r2SCAN gives magnesium cadmium zinc oxide (MgCdZn₂O₄) (space group Pm, #6) a shortest distance from Mg to its first shell of neighbours of 1.976 Å and a longest distance from Mg to its first shell of neighbours of 2.008 Å.
LAK predicts that indium scandium nitride (In₃ScN₄) (space group P3m1, #156) has a volume of 15.8 Å³/atom.
r2SCAN predicts that calcium zinc oxide (CaZn₃O₄) (space group Amm2, #38) (+2% equibiaxial strain in (010)) has a hole mass (harmonic mean over directions) of 0.807 m_e, an energy relative to the unstrained cell of 6.446 meV/atom and a mean in-plane stress, positive in tension of 3.753 GPa.
PBE predicts that lithium cadmium manganese oxide (Li₂CdMn₃O₈) (space group R3̄m, #166) (+3% equibiaxial strain in (112̄0)) has a calculated band gap of 0.97 eV.
PBEsol gives silver cobalt oxide (AgCoO₂) (space group R3̄m, #166) (lattice parameters set to NaCoO₂ values) a bulk modulus of 288 GPa.
PBEsol gives rock-salt HfN (space group Fm3̄m, #225) (-0.8% equibiaxial strain in (001)) a density of states within about 0.2 eV of the Fermi level of 0.304 states/eV per atom and a mean Fermi velocity of 10.88 10⁵ m/s.
r2SCAN predicts that RbNiHfO4 (space group Imm2) has a largest spin moment on one atom of 1.910 μB.
AM05 gives the Pt-Ni compound PtNi₆ (space group C2/m, #12) (in the ferromagnetic phase) a net magnetic moment of 0.57 μB/atom.
PBE0@PBE predicts that NaO3Cl (space group P213) has a calculated band gap of 8.28 eV.
Experiment gives HfO2 (P21/c) a shear modulus of 109.2 GPa (powder, sonic resonance at room temperature). Experiment gives HfO2 (monoclinic, P21/c) a Young's modulus of 240 GPa (298 K). r2SCAN predicts that rutile HfO₂ (space group P4₂/mnm, #136) has a shear modulus (Hill average) of 108.7 GPa, a Young's modulus (Hill average) of 281.2 GPa, an elastic constant C11 of 284.9 GPa, an elastic constant C12 of 200.2 GPa and an elastic constant C13 of 153.9 GPa.
PBE gives palladium gold antimonide (PdAuSb₈) (space group C222, #21) a density of 7.979 g/cm³, a mean distance to the nearest neighbour of 2.819 Å, a lattice constant a of 6.416 Å, a lattice constant b of 12.53 Å, a lattice constant c of 6.615 Å and a mean distance from the Sb site to its 4 nearest neighbours of 3.013 Å.
In experiments on Mo3Si (Pm-3n), the volume is 14.64 Å³/atom (diffraction). LDA gives Cr3Si-type Mo₃Si a volume of 14.2 Å³/atom.